Compound  Space group  Case  Functional  Remark  Mean atomic volume [A^3/atom]  lab value
trigonal La5ScO9  P3m1  -  DFT (PBEsol)  -  15.4  -
monoclinic Ag2CO3  -  -  DFT (PBEsol)  -  12.3  volume 12.57 Å³/atom (diffraction)
monoclinic InGa2P3  Cm  uniaxially strained by +1.5% along [100]  DFT (PBEsol)  -  21.9  -
Sr2GaTaO6  Fm-3m  +3% biaxial strain in the (110) plane  DFT (PBEsol)  -  12.8  unstrained Sr2GaTaO6 (I4/m): volume 12.27 Å³/atom (298 K, diffraction)
orthorhombic VWN2  Amm2  uniaxially strained by +3% along [001]  DFT (PBEsol)  -  9.5  -
monoclinic CoAgCu2  C2/m  ε_biax = +2% in the (001) plane  EAM (force field)  -  13.4  -
trigonal CuGaS2  P3m1  ε_biax = +1% in the (0001) plane  DFT (PBEsol)  -  19.0  unstrained CuGaS2 (I-42d): volume 18.72 Å³/atom (diffraction)
monoclinic RhCu2Al6  P2/m  -  PET-OMAD-S (machine-learned potential)  -  16.1  -
CrMoN2  P3m1  -  PET-OMat-S (machine-learned potential)  -  11.2  -
cubic ZrO2  Fm-3m  at 16 GPa  DFT-LDA  -  10.0  ZrO2 (Fm-3m) at ambient pressure: volume 10.99 Å³/atom (diffraction)
cubic ordered Al0.25Ga0.75N  P-43m  -  LAK  -  11.4  -
hexagonal Ge2SiC  P-6m2  -  r²SCAN+D3(BJ)  -  21.9  -
hexagonal LuAuGe  P63mc  -  DFT (PBE)  -  20.5  volume 19.68 Å³/atom (diffraction)
hexagonal ordered InGa0.5Al0.5O3  P-6m2  ε_biax = +2% in the (0001) plane  DFT (PBEsol)  -  11.7  -
Si4C3Ge  Cm  -1.5% uniaxial strain along [100]  DFT (PBEsol)  -  12.5  -
monoclinic Ge7Si5  Cm  ε_biax = -1.2% in the (001) plane  GFN1-xTB (tight binding)  -  23.0  -
orthorhombic HfReS2Te2  Imm2  ε_biax = +2% in the (001) plane  PET-MAD-S 1.6 (machine-learned potential)  -  25.0  -
monoclinic Au2P3  C2/m  uniaxially strained by -0.8% along [010]  vdW-DF-cx  -  18.9  unstrained Au2P3 (C2/m): volume 18.77 Å³/atom (diffraction)
Ga5AlP3As3  Pmm2  -1% uniaxial strain along [001]  PET-OMat-S (machine-learned potential)  -  22.2  -
orthorhombic TiSi2O6  C222  ε_biax = +2% in the (001) plane  rigid-ion Morse (force field)  -  15.7  -
monoclinic ordered In0.6Al0.4P0.8Sb0.2  Cm  -  DFT (r2SCAN)  -  25.2  -
rutile TaO2  -  -  MACE-MPA-0 (machine-learned potential)  -  12.0  TaO2 (I41/a): volume 11.31 Å³/atom (diffraction)
BaSr2Hf3O9  P-3m1  -  DFT (r2SCAN)  -  14.0  -
orthorhombic MgZr2TiBi2  Immm  ε_biax = +1% in the (001) plane  MACE-MPA-0 (machine-learned potential)  doubtful: it relaxed to a cell whose proportions differ from the given one's by over 8%  22.9  -
orthorhombic MgNiZn  Imma  at a pressure of 12 GPa  DFT-LDA  -  12.6  -
monoclinic Si3C2  Cm  -  MEAM (force field)  doubtful: it relaxed to a cell whose proportions differ from the given one's by over 8%  11.9  -
tetragonal YbSnWO6  P4mm  -  DFT (PBEsol)  -  13.3  -
monoclinic ordered Hf0.5Zr0.5Se2  Pc  ε_biax = +2% in the (010) plane  PET-OMat-S (machine-learned potential)  -  24.0  -
PtCo3SnS2  R-3m  +1.6% uniaxial strain along [0001]  DFT (PBEsol)  -  14.6  -
tetragonal Y2GaN3  I4/mmm  -  WC  -  13.2  -
monoclinic GeHf3O8  P2/m  -  PBEsol+U  -  11.7  -
orthorhombic FeCoNi  Pmm2  -  SevenNet-l3i5 (machine-learned potential)  -  11.1  -